First-principles data

wurtzite AlN in P6₃mc, at 9 GPa by HSEsol -> calculated smallest direct gap 5.728 eV [measured: AlN (2H, P63mc) at ambient pressure: band gap 6.2 eV (direct)]
ZnGeN₂ in R3m, at 12 GPa by LAK (remark: doubtful: the gap is so narrow that the bands may be crossed or inverted) -> calculated smallest direct gap 0.107 eV [measured: ZnGeN2 (Pna21) at ambient pressure: band gap 3.2 eV]
ordered Zn₀.₅Hg₀.₅S in P-4m2, uniaxially strained by +0.75% along [100] by GGA-PBE -> calculated smallest direct gap 0.581 eV
vacancy-ordered double perovskite Cs₂SnCl₆, at 2 GPa by DFT-LDA -> calculated smallest direct gap 2.225 eV [measured: Cs2SnCl6 (Fm-3m) at ambient pressure: optical gap 4.53 eV (powder, diffuse reflectance)]
Ti₂SnO₆ in C2, +2% (001) biaxial strain, out-of-plane dimension fixed by PBE0 -> calculated smallest direct gap 6.062 eV
ordered YSc₀.₅Al₀.₅N₂ in R-3m, biaxial ε_∥ = +1%, (10-10) plane by HSE -> calculated smallest direct gap 2.385 eV
ordered Mg₀.₅Zn₀.₅In₂O₄ in F-43m by HSE06@PBE -> calculated smallest direct gap 3.142 eV
Se in P3₁21, biaxial ε_∥ = +2.4%, (0001) plane by revPBE+D3(BJ) -> calculated smallest direct gap 0.614 eV [measured: unstrained Se (P3221): smallest direct gap 1.95 eV (at an unstated temperature)]
ordered PbZr₀.₅Ti₀.₅O₃ in Pmm2 by r²SCAN -> calculated smallest direct gap 2.797 eV
LiBS₂ in R3m, constrained to the LiBSe₂ lattice by GGA-PBEsol -> calculated smallest direct gap 0.535 eV
PbSnO₃ in Amm2 by HSE06@PBE -> calculated smallest direct gap 3.413 eV [measured: PbSnO3 (Fd-3m): band gap 2.8 eV (powder, UV-vis diffuse reflectance)]
1T-SnSe₂, uniaxially strained by -2.25% along [0001] by GW (G₀W₀@PBE) -> calculated smallest direct gap 1.066 eV [measured: unstrained SnSe2 (CdI2 type, P-3m1): smallest direct gap 1.62 eV (single crystal, 300 K, forbidden direct transitions, optical absorption edge)]
ordered W₀.₅Mo₀.₅S₀.₅Se₁.₅ in P3m1 by GFN1-xTB (tight binding) -> calculated smallest direct gap 1.525 eV
beta-Si3N4 in P63/m, -1.2% biaxial strain in the (0001) plane by HSE06@PBE -> calculated smallest direct gap 5.916 eV [measured: unstrained Si3N4 (Fd-3m): band gap 5.05 eV]
ordered BiTe₀.₅Se₀.₅ in P3m1, biaxial ε_∥ = +2%, (0001) plane by DFT-LDA (remark: doubtful: the gap is so narrow that the bands may be crossed or inverted) -> calculated smallest direct gap 0.121 eV
Ga₄Al₃N₄P₃ in Cm by r²SCAN -> calculated smallest direct gap 0.760 eV
Rb₂CuInF₆ in Fm-3m by HSE -> calculated smallest direct gap 1.605 eV
Li₃As in P6₃/mmc by B3PW91 -> calculated smallest direct gap 3.247 eV
TaSbO₅ in Pm by PW91 -> calculated smallest direct gap 1.748 eV
GeSe, sheet by HSE06@PBE -> calculated smallest direct gap 1.254 eV
GaAl₂Sb₂As in Imm2, biaxial ε_∥ = +0.5%, (001) plane by r²SCAN -> calculated smallest direct gap 0.908 eV
NaSr2Ta3O10 in P4/mmm by B3LYP -> calculated smallest direct gap 4.252 eV
ZrGeO₄ in P-4m2, constrained to the ZrTiO₄ lattice by PBEsol+U -> calculated smallest direct gap 0.777 eV
ordered MoS₀.₇₅SeTe₀.₂₅ in Pm, ε = +1% along [010], all other strain components zero by PBE+D3(BJ) -> calculated smallest direct gap 1.134 eV